Computed values

Compound & Case & Theory & Cell volume per atom [Å³/atom] & experiment \\
\hline
sinoite (N2OSi2) & -2.4% equibiaxial strain in (001) & r2SCAN & 11.4 & unstrained N2OSi2 (Cmc21): volume = 11.81 Å³/atom (diffraction) \\